[r2SCAN] AlB2-type scandium diboride, B-site O (OB), sublattice concentration 1/16: length of lattice vector a = 3.166 angstrom, c-axis lattice parameter = 3.506 angstrom, average of the 3 shortest interatomic distances from the doping site = 2.071 angstrom, lattice volume change on a per-atom basis = 0.787 %
[r2SCAN] Mg6ZnGa (Fmmm), In substituting for Mg (next to 2 Ga, 8 Mg and 2 Zn), 1 in 24: length of lattice vector a = 6.379 angstrom, b = 8.244 angstrom, c-axis lattice parameter = 12.36 angstrom, average of the 12 shortest interatomic distances from the doping site = 3.085 angstrom, lattice volume change on a per-atom basis = 0.450 %
[r2SCAN] Ga4NPAs2 (Pmm2), O substituting for N, 1 in 4: length of lattice vector a = 3.846 angstrom, b = 7.582 angstrom, c-axis lattice parameter = 5.247 angstrom, average of the 4 shortest interatomic distances from the doping site = 2.302 angstrom, lattice volume change on a per-atom basis = 1.466 %
[PBEsol] Mg2AuAg, (110) film, about 9 Å thick: length of lattice vector a = 4.619 angstrom, b = 6.532 angstrom, mean nearest-neighbor separation = 2.776 angstrom, thickness t measured between outermost atomic centres = 7.034 angstrom
[r2SCAN] Cd₂ZnWO₆ (P2₁/c): length of lattice vector a = 5.363 angstrom, b = 5.501 angstrom, c-axis lattice parameter = 9.436 angstrom
[r2SCAN] Ta₃Nb₄CN₆ (I4mm), N-site O (ON) (site 3 of 6), 3.33% O doping: length of lattice vector a = 3.101 angstrom, c-axis lattice parameter = 31.47 angstrom, average of the 6 shortest interatomic distances from the doping site = 2.356 angstrom, lattice volume change on a per-atom basis = 0.118 %
[r2SCAN] Pd₂Si (palladium silicide) (P31m), Si-site W (WSi) (site 2 of 2), sublattice concentration 1/9: length of lattice vector a = 6.644 angstrom, c-axis lattice parameter = 3.374 angstrom, average of the 9 shortest interatomic distances from the doping site = 2.658 angstrom, lattice volume change on a per-atom basis = 1.518 %
[r2SCAN] Y₅Ge₃C (P6₃/mcm): length of lattice vector a = 8.486 angstrom, c-axis lattice parameter = 6.509 angstrom
[PBEsol] BaNiO₃ (barium nickelate) (P6₃mc): length of lattice vector a = 5.585 angstrom, c-axis lattice parameter = 4.791 angstrom; vs measured: a = 5.631, c = 4.808 Å (diffraction)
[r2SCAN] bcc molybdenum, Rh substitutional (RhMo), sublattice concentration 1/32: length of lattice vector a = 3.147 angstrom, average of the 8 shortest interatomic distances from the doping site = 2.765 angstrom, lattice volume change on a per-atom basis = -0.372 %
[r2SCAN] Rh4ZnGe2 (P4/mmm), Li substituting for Zn, 1 in 4: length of lattice vector a = 4.129 angstrom, c-axis lattice parameter = 5.825 angstrom, average of the 8 shortest interatomic distances from the doping site = 2.551 angstrom, lattice volume change on a per-atom basis = -0.796 %
[PBEsol] Ir₂CoPt (P4mm), Co-site Rh (RhCo), sublattice concentration 1/8: length of lattice vector a = 2.692 angstrom, c-axis lattice parameter = 7.478 angstrom, average of the 12 shortest interatomic distances from the doping site = 2.661 angstrom, lattice volume change on a per-atom basis = 0.858 %
[r2SCAN] LaYAgCu (P4mm), Cu-site Zn (ZnCu), sublattice concentration 1/8: length of lattice vector a = 3.607 angstrom, c-axis lattice parameter = 7.410 angstrom, average of the 13 shortest interatomic distances from the doping site = 3.292 angstrom, lattice volume change on a per-atom basis = 0.477 %
[r2SCAN] HfZr₂CN₂ (I4/mmm): length of lattice vector a = 3.252 angstrom, c-axis lattice parameter = 13.86 angstrom, density = 9.082 g cm⁻³, mean nearest-neighbor separation = 2.288 angstrom, smallest interatomic separation = 2.276 angstrom
[r2SCAN] Hf3Zr3GaBi2 (P-62m): length of lattice vector a = 7.631 angstrom, c-axis lattice parameter = 3.987 angstrom, density = 10.71 g cm⁻³, mean nearest-neighbor separation = 2.860 angstrom, smallest interatomic separation = 2.686 angstrom
[r2SCAN] RuO₂ (ruthenium(IV) oxide) (P4₂/mnm): length of lattice vector a = 4.480 angstrom, c-axis lattice parameter = 3.107 angstrom, density = 7.088 g cm⁻³, mean nearest-neighbor separation = 1.935 angstrom, average distance between Ru and its 6 nearest neighbours = 1.967 angstrom; vs measured: a = 4.51, c = 3.11 Å (tetragonal), density = 6.97 g/cm³ (tetragonal, relative density)
[r2SCAN] Sc₃In₃Ga₂N₈ (P2/m), Ga-site Sn (SnGa) (site 2 of 2), sublattice concentration 1/4: length of lattice vector a = 5.540 angstrom, b = 6.422 angstrom, c-axis lattice parameter = 5.578 angstrom, average of the 6 shortest interatomic distances from the doping site = 2.272 angstrom, lattice volume change on a per-atom basis = 2.605 %
[r2SCAN] Ca₄Ga₂Al (R3̄m): length of lattice vector a = 5.161 angstrom, c-axis lattice parameter = 25.35 angstrom
[PBEsol] Au₆Ag₅Sn, thin (010)-oriented layer, thickness ≈ 9 Å, indexed as {11-20} in the underlying hexagonal cell: length of lattice vector a = 5.024 angstrom, b = 9.628 angstrom, mean nearest-neighbor separation = 2.781 angstrom, thickness t measured between outermost atomic centres = 7.118 angstrom
[r2SCAN] Sc₄GeTe₃ (Cmmm): length of lattice vector a = 8.271 angstrom, b = 11.63 angstrom, c-axis lattice parameter = 4.075 angstrom
[r2SCAN] Rb₃KZn₂Ge₂ (Pm), Rb-site Ba (BaRb) (site 3 of 3), sublattice concentration 1/12: length of lattice vector a = 6.771 angstrom, b = 6.158 angstrom, c-axis lattice parameter = 6.688 angstrom, average of the 15 shortest interatomic distances from the doping site = 3.913 angstrom, lattice volume change on a per-atom basis = -0.926 %
[HSE06] SrCaMo₂O₈ (I4̄m2), Mo-site Ta (TaMo) (site 1 of 2), sublattice concentration 1/8: length of lattice vector a = 7.554 angstrom, c-axis lattice parameter = 6.757 angstrom, average of the 4 shortest interatomic distances from the doping site = 1.848 angstrom, lattice volume change on a per-atom basis = 0.682 %
[r2SCAN] Hf4Zr3Ti (Pmn21), W substituting for Zr (site 1 of 2), 1 in 12: length of lattice vector a = 9.999 angstrom, b = 6.381 angstrom, c-axis lattice parameter = 5.492 angstrom, average of the 12 shortest interatomic distances from the doping site = 3.106 angstrom, lattice volume change on a per-atom basis = -1.237 %
[r2SCAN] Cu2ZnSnS4 (I-42m): length of lattice vector a = 5.407 angstrom, c-axis lattice parameter = 10.85 angstrom; vs measured: a = 5.427, c = 10.848 Å (kesterite, powder, X-ray diffraction)